DFT results

PBEsol gives RbNaMgO2 (space group #15) (under biaxial strain of +3% in the (001) plane) a volume of 16.5 Å³/atom. SevenNet-l3i5 (machine-learned potential) gives SrCaOTe (space group P63mc) a volume of 28.9 Å³/atom. r²SCAN gives AlIn3N4 (space group #215) a volume of 14.1 Å³/atom. PBEsol gives Mg3CdO4 (space group #65) a volume of 10.4 Å³/atom. optB88-vdW predicts that awaruite (Ni3Fe) (under biaxial strain of +1.2% in the (001) plane) has a volume of 11.1 Å³/atom. Experiment gives unstrained Ni3Fe (Pm-3m) a volume of 11.14 Å³/atom (diffraction). HSEsol predicts that PbSiGe2 (space group #12) has a volume of 25.3 Å³/atom. r2SCAN+SOC predicts that HfTa5N6 (space group #187) has a volume of 10.7 Å³/atom. PBEsol predicts that Ba2InO3F (space group #129) (under biaxial strain of -2% in the (001) plane) has a volume of 16.7 Å³/atom. optB88-vdW gives zinc-blende AlAs (space group F-43m) a volume of 23.4 Å³/atom. In the lab, it shows a volume of 22.67 Å³/atom (diffraction). PBEsol gives Zr3VCo2 (space group #42) a volume of 16.2 Å³/atom. r²SCAN predicts that BeZnTe2 (space group #160) has a volume of 25.6 Å³/atom. SCAN+rVV10 gives RuRh2 (space group #71) a volume of 13.4 Å³/atom.